First-principles data

Al3Ga3WO12 (#146), pressure: 6 GPa
functional: DFT-PBEsol
volumetric strain: -2.561 %

β-InSe
functional: PBE+D3
bulk modulus B_0: 27 GPa
experimental value: InSe (3-layer polytype, R3m): bulk modulus 35 GPa (ultrasonic measurement)